{"compound": "ordered Mg0.5Cd0.25Zn0.25Se", "space_group": "I-42m", "method": "DFT-HSE06", "calculated minimum vertical band gap [eV]": 2.647, "direction-averaged hole mass mh (harmonic mean) [m₀]": 0.399, "Voigt–Reuss–Hill shear modulus [GPa]": 19.37, "E_Hill [GPa]": 51.71, "single-crystal elastic constant C11 [GPa]": 68.29, "single-crystal elastic constant C12 [GPa]": 44.92}
{"compound": "Hf-Zn-Ga compound HfZn3Ga3", "space_group": "R-3m", "system": "with the lattice vectors of VZn3Ga3", "method": "DFT-r2SCAN", "density of states within about 0.2 eV of the Fermi energy [states/eV per atom]": 0.254}
{"compound": "Fe2Ni3Ag", "space_group": "P4/mmm", "method": "rev-vdW-DF2", "density of states within about 0.2 eV of the Fermi energy [states/eV per atom]": 0.783, "spin polarisation near the Fermi level [%]": -53.26, "highest spin magnetic moment among all atomic sites [Bohr magnetons]": 2.553}
{"compound": "potassium mercury aluminum sulfide KHg2AlS4", "space_group": "I222", "method": "DFT-PBEsol", "calculated minimum vertical band gap [eV]": 1.885}
{"compound": "O2Sc2Se", "space_group": "P-3m1", "method": "WC", "direction-averaged hole mass mh (harmonic mean) [m₀]": 0.441}
{"compound": "delta′-NbN", "space_group": "P63/mmc", "method": "optB88-vdW", "remark": "doubtful: the pseudopotential, basis or grid may have caused an error", "average volume per atom [Å^3/atom]": 11.0, "experimental value": "volume = 10.55 Å³/atom (diffraction)"}
{"compound": "V-Ni-Bi compound VNi6Bi", "space_group": "P4/mmm", "system": "-2% equibiaxial strain in (001)", "method": "SevenNet-0 (machine-learned potential)", "average volume per atom [Å^3/atom]": 12.3}
{"compound": "barium lutetium fluoride BaLuF5", "space_group": "P4/mmm", "method": "PET-MAD-S 1.6 (machine-learned potential)", "remark": "without LO-TO splitting", "highest phonon wavenumber at q = 0 (without LO–TO splitting) [1/cm]": 440}
{"compound": "cobalt aluminum silicide CoAlSi", "space_group": "P21/m", "method": "HSE03", "calculated Eg [eV]": 0.00}
{"compound": "CaINSr", "space_group": "P63mc", "method": "PET-MAD-S 1.6 (machine-learned potential)", "average volume per atom [Å^3/atom]": 24.8}
{"compound": "rubidium palladium mercury chloride Rb2PdHg2Cl8", "space_group": "C2/m", "system": "shear strain of +0.75% between the [010] and [001] directions", "method": "r2SCAN+SOC", "calculated Eg [eV]": 1.94}
{"compound": "gold copper indium oxide AuCuIn2O4", "space_group": "P-6m2", "system": "4 GPa", "method": "DFT-r2SCAN", "remark": "without LO-TO splitting", "highest phonon wavenumber at q = 0 (without LO–TO splitting) [1/cm]": 730}